Simulation summary

With DFT (PBEsol), we obtain for Ca2TiMoO6 (space group P4/mmm) a formation energy of -2.82 eV/atom.

Calculations on SnPbGe2 (space group R3m) (+0.5% uniaxial strain along [0001]) with MACE-MPA-0 (machine-learned potential) yield an energy relative to the unstrained cell of 0.116 meV/atom and a uniaxial stress, positive in tension of 0.246 GPa.

With rev-vdW-DF2, we obtain for MgSnZn2O4 (space group Cm) (+4.5% uniaxial strain along [001]) an energy relative to the unstrained cell of 4.444 meV/atom and a uniaxial stress, positive in tension of 2.442 GPa.

Calculations on MgCd2ZnO4 (space group P3m1) (-1% biaxial strain in the (11-20) plane) with AM05 yield a hole mass (harmonic mean over directions) of 0.336 m_e.

With PET-OMat-S (machine-learned potential), we obtain for Eu2CrMnSb4 (space group Imm2) a volume of 26.3 Å³/atom.

With r2SCAN meta-GGA, we obtain for YCoWO6 (space group P-31c) a largest spin moment on one atom of 0.000 μB.

With DFT-LDA, we obtain for an atomically thin sheet of MnBi2Se2Te2 a net magnetic moment of 0.71 μB/atom.

With DFT (PBEsol), we obtain for Ta4MoC5 (space group R-3m) (+0.75% biaxial strain in the (10-10) plane) a lattice constant a of 3.120 Å, a lattice constant c of 38.47 Å, a density of 13.43 g/cm³, a mean distance to the nearest neighbour of 2.207 Å, a shortest distance from Ta to its first shell of neighbours of 2.204 Å and a longest distance from Ta to its first shell of neighbours of 2.232 Å.

With DFT (PBEsol), we obtain for BeNi (space group Pm-3m) (-1.6% biaxial strain in the (001) plane) a volume of 8.6 Å³/atom.

With DFT (PBEsol), we obtain for ordered Ba0.5Sr0.5CrO3 (space group Fm-3m) (+2% biaxial strain in the (001) plane) a theoretical band gap of 0.00 eV.

With r2SCAN meta-GGA, we obtain for rhombohedral barium titanate (remark: doubtful: it includes the strain energy of another functional's geometry) an energy relative to the Amm2 structure of -0.42 meV/atom.

Calculations on La4O4SSe (space group P2/m) (+2.4% biaxial strain in the (001) plane) with DFT (PBEsol) (remark: doubtful) yield a mean electron effective mass of 0.89 m_e.

With r2SCAN meta-GGA, we obtain for ordered TiSi0.5Ge1.5 (space group C2) (-0.5% uniaxial strain along [001]) a lattice constant a of 4.975 Å, a lattice constant b of 8.532 Å, a lattice constant c of 4.981 Å, a density of 6.170 g/cm³, a mean distance to the nearest neighbour of 2.589 Å and a shortest distance from Ge to its first shell of neighbours of 2.587 Å.

With DFT (PBE), we obtain for ordered Sn0.5Si0.5HfO4 (space group Pmmm) (remark: doubtful: it includes the strain energy of another functional's geometry) an energy relative to the Immm order of 77.37 meV/atom.

With DFT (PBEsol), we obtain for Co3Pd (space group C2/m) a net magnetic moment of 1.36 μB/atom.

Calculations on ZnSiN2 (space group P3m1) with rSCAN yield a mean electron effective mass of 0.27 m_e.

Calculations on WMoO6 (space group Fm-3m) (-1.2% biaxial strain in the (001) plane) with r2SCAN meta-GGA yield an energy relative to the unstrained cell of 8.515 meV/atom and a mean in-plane stress, positive in tension of -8.438 GPa.

With DFT (PBE), we obtain for BaCuCoAs2 (space group I-4m2) (-3% biaxial strain in the (001) plane) a lattice constant a of 4.009 Å, a lattice constant c of 12.73 Å, a density of 6.650 g/cm³, a mean distance to the nearest neighbour of 2.590 Å, a shortest distance from Cu to its first shell of neighbours of 2.386 Å and a longest distance from Cu to its first shell of neighbours of 2.386 Å.

With MS2, we obtain for cubic cesium germanium chloride (space group Pm-3m) a mean electron effective mass of 0.18 m_e.

Calculations on ordered Al0.2Ga0.8P0.2As0.8 (space group Cm) with GFN1-xTB (tight binding) yield a lowest optical phonon at the zone centre (negative if imaginary) of 56.31 cm⁻¹.

Calculations on an atomically thin sheet of HfSn3S8 with rSCAN yield a mean electron effective mass of 0.34 m_e.

Calculations on hcp Cd (space group P63/mmc) with r2SCAN meta-GGA yield a density of states within about 0.2 eV of the Fermi level of 0.213 states/eV per atom and a mean Fermi velocity of 13.88 10⁵ m/s.

With DFT-LDA, we obtain for WZ indium phosphide an elastic constant C33 of 140.4 GPa, an elastic constant C44 of 27.97 GPa, a Poisson's ratio (Hill average) of 0.296, a Vickers hardness (empirical estimate) of 5.125 GPa, a longitudinal speed of sound in a polycrystal of 4.878 km/s and a transverse speed of sound in a polycrystal of 2.627 km/s. As measured, InP (F-43m) has a Poisson's ratio of 0.36, a microindentation hardness of 4.1 GPa, a longitudinal speed of sound of 5.13 km/s and a transverse speed of sound of 3.1 km/s.

Calculations on rock-salt HfC (space group Fm-3m) with RPBE yield a density of states within about 0.2 eV of the Fermi level of 0.138 states/eV per atom.

Calculations on beta-gallium selenide (+3.38% shear strain between [1-100] and [0001]) with PBE+D3(BJ) yield a mean electron effective mass of 0.11 m_e. Experimentally, unstrained GaSe (hexagonal, P63/mmc) has an electron mass of 1.6 m_e (along c).

With DFT (PBEsol), we obtain for ZrTeSe5 (space group Amm2) a formation energy of -0.27 eV/atom.

Calculations on RhCo11 (space group Pmm2) (at 10 GPa) with DFT (PBEsol) yield a density of states within about 0.4 eV of the Fermi level of 1.088 states/eV per atom, a spin polarisation near the Fermi level of -23.82 % and a largest spin moment on one atom of 1.615 μB.

Calculations on CoNiSi2 (space group Pmm2) with DFT (PBEsol) yield a net magnetic moment of 0.07 μB/atom.

With r²SCANh, we obtain for cubic calcium titanate a theoretical smallest direct gap of 3.669 eV. Experiment gives CaTiO3 (orthorhombic perovskite, Pnma) a smallest direct gap of 3.5 eV (Gamma-Gamma, approximate).

With DFT (PBEsol), we obtain for TaNbO5 (space group P21/m) (+2.4% biaxial strain in the (001) plane) a volume of 14.2 Å³/atom.

With DFT (PBE), we obtain for cadmium titanate (CdTiO3) (space group R3c) (on the lattice of CdZrO3) a theoretical smallest direct gap of 2.344 eV. Measurements on unstrained CdTiO3 (Pnma) find a band gap of 2.8 eV (powder, diffuse reflectance).

Calculations on CuO (space group P42/mmc) with CHGNet 0.3.0 (machine-learned potential) (remark: without LO-TO splitting) yield a highest zone-center phonon frequency of 409 cm-1. When CuO (monoclinic tenorite, C2/c) is measured, the highest zone-centre phonon is 633.5 cm⁻¹ (powder, in situ Raman).